| Compound | Space group | Case | Theory | Remark | Result | measured |
|---|---|---|---|---|---|---|
| Ba2Mg3Al | R-3m | neutral Ba-on-Mg antisite, 24-atom cell, from the pure elements | HSE06 hybrid DFT | doubtful: it includes the strain energy of another functional's geometry | defect formation energy 0.75 eV | - |
| Sr2ZnPBi(110) | Cmc21 | slab thickness = 8.5 Å | r2SCAN meta-GGA | - | surface energy 0.71 J/m2 | - |
| BaCaZnSe3 | Cmcm | neutral Ca vacancy, 36-atom cell | r2SCAN+D3(BJ) | doubtful: the moment doesn't fit the electron count, so bands are partly filled on this k-mesh | net spin moment of the cell 1.778 μB; largest spin moment on one atom 0.185 μB | - |
| zirconium diselenide (ZrSe2) | P63mc | - | DFT-LDA | doubtful: the gap is so narrow that the bands may be crossed or inverted | theoretical smallest direct gap 0.914 eV | ZrSe2 (P-3m1): smallest direct gap = 1.61 eV |
| Ta3Si5C8 | Pm | boron-for-silicon substitution (site 3 of 5), sublattice concentration 1/10 | r2SCAN meta-GGA | - | lattice constant a 5.600 Å; lattice constant b 3.147 Å; lattice constant c 10.50 Å; mean distance from the doped site to its 4 nearest neighbours 1.744 Å; change in volume per atom -2.325 % | - |
| TiIrCuAl | F-43m | Ni substituting for Ir, 1 in 8 | r2SCAN meta-GGA | - | lattice constant a 6.043 Å; mean distance from the doped site to its 8 nearest neighbours 2.573 Å; change in volume per atom -0.859 % | - |
| Ti4AlGeC2 | P-6m2 | neutral aluminum on the titanium site (site 1 of 2), cell size N_atoms = 32 | r2SCAN meta-GGA | - | density of states within about 0.4 eV of the Fermi level 0.365 states/eV per atom | - |
| In2GaAlSe6 | C2/c | (001) surface, 10.5 Å film | r2SCAN+D4+SOC | doubtful: it includes the strain energy of another functional's geometry | surface energy 0.45 J/m2 | - |
| chalcopyrite cadmium germanium arsenide | - | tellurium-for-arsenic substitution, sublattice concentration 1/16 | r2SCAN meta-GGA | - | lattice constant a 6.025 Å; lattice constant c 11.42 Å; mean distance from the doped site to its 4 nearest neighbours 2.791 Å; change in volume per atom 2.598 % | - |
| CsNa2TaS4(100) | I-42m | slab thickness = 14.4 Å | GGA-PBEsol | - | ionization energy 6.00 eV | - |
| scheelite lutetium orthovanadate(101) | - | slab thickness = 9.0 Å | HSE06 hybrid DFT | - | theoretical smallest direct gap 4.718 eV | bulk LuVO4 (I41/amd): band gap = 3.79 eV (normal-incidence reflectance maximum) |
| TiMo3S5Se3 | Cm | Sb substituting for Se (site 2 of 3), 1 in 6 | r2SCAN meta-GGA | doubtful: it includes the strain energy of another functional's geometry | substitution energy 2.06 eV | - |
| K2Pd3Te4 | Fmmm | - | PBEsol+DMFT | - | theoretical band gap 0.49 eV | - |
| WAg(100) | Cmme | slab thickness = 6.3 Å | r2SCAN meta-GGA | - | work function 4.08 eV | - |
| frankdicksonite (barium fluoride) | - | (110) surface plane, slab thickness = 4.3 Å | PBEsol+D3 | doubtful: the pseudopotential, basis or grid may have caused an error | theoretical smallest direct gap 6.890 eV | bulk BaF2 (fluorite, Fm-3m): smallest direct gap = 11.0 eV (single crystal, Γ15-Γ1 interband transition, above exciton peak, reflection spectra) |
| Sb6S4Se2Te3 | Cm | 2D sheet, 1-layer | HSE06+D3(BJ) | - | theoretical smallest direct gap 1.179 eV; hole mass (harmonic mean over directions) 0.347 m_e | - |
| VTe4 | P4/mcc | - | HSE06 hybrid DFT | - | theoretical band gap 0.00 eV | - |
| Cs2Bi2O5 | P1 | nitrogen-for-oxygen substitution (site 5 of 5), 10% N doping | GGA-PBEsol | - | lattice constant a 5.961 Å; lattice constant b 6.476 Å; lattice constant c 7.135 Å; mean distance from the doped site to its 2 nearest neighbours 2.154 Å; change in volume per atom 1.211 % | - |
| orthorhombic copper zinc silicon sulfide | - | - | SG4 | - | theoretical widest gap near the Fermi level 1.293 eV; theoretical gap between filled and empty levels 1.293 eV | band gap = 3.25 eV (orthorhombic, wurtzite-derived) |
| MgLa2Au3Ga4 | P-4m2 | neutral interstitial carbon, cell size N_atoms = 30 | r2SCAN+SOC | - | density of states within about 0.4 eV of the Fermi level 0.409 states/eV per atom | - |
| AlP3 | - | (10-11) film, about 10 Å thick | HSE06 hybrid DFT | doubtful: this k-mesh is coarse for a metal | ionization energy 4.93 eV | - |
| Y4Sc2O9 | P21/c | - | GGA-PBEsol | - | mean electronic relative permittivity 4.239; long-wavelength refractive index (mean over directions) 2.059 | - |
| barium stannate (BaSnO3) | R-3 | (11-20) surface plane, slab thickness = 11.4 Å | r2SCAN meta-GGA | - | electron affinity 2.67 eV | BaSnO3 (Pm-3m): electron affinity = 3.91 eV |
| CaLa6Te8 | I4/mmm | neutral interstitial hydrogen, 30-atom cell, chemical potentials of the pure elements | r2SCAN meta-GGA | - | defect formation energy -0.01 eV | - |
| Pt3Cu4Pb | P-1 | - | r2SCAN meta-GGA | - | lattice constant a 3.956 Å; lattice constant b 4.679 Å; lattice constant c 7.260 Å; density 14.92 g/cm³; mean distance to the nearest neighbour 2.629 Å; mean distance from Pb to its 12 nearest neighbours 2.798 Å | - |
| RhNiCu2Al4 | C2 | platinum-for-nickel substitution, sublattice concentration 1/4 | DFT-LDA | doubtful: it includes the strain energy of another functional's geometry | substitution energy -0.55 eV | - |
| Y2Ge3(001) | Immm | slab thickness = 12.5 Å | r2SCAN meta-GGA | - | mean distance to the nearest neighbour 2.795 Å; distance between the film's outermost nuclei 11.57 Å; shortest distance between two atoms 2.545 Å | - |
| BeCdSe2 | Pmc21 | (110) surface, 13.5 Å film | HSE06 hybrid DFT | - | electron affinity 3.47 eV | - |
| PtRu3Al4 | P4/mmm | - | r2SCAN meta-GGA | - | lattice constant a 3.011 Å; lattice constant c 11.89 Å; density 9.338 g/cm³; mean distance to the nearest neighbour 2.566 Å; mean distance from Ru to its 8 nearest neighbours 2.574 Å | - |
| SrRu2O6 | P-31m | - | AM05 | doubtful: it includes the strain energy of another functional's geometry | energy of formation -1.44 eV/atom | - |
| Sc3PdO(100) | I4/mcm | slab thickness = 12.1 Å | HSE06 hybrid DFT | doubtful: it includes the strain energy of another functional's geometry | surface energy 1.43 J/m2 | - |
| TiCo2NiSi2(100) | Pmn21 | slab thickness = 3.6 Å | GGA-PBEsol | - | ionization energy 3.93 eV | - |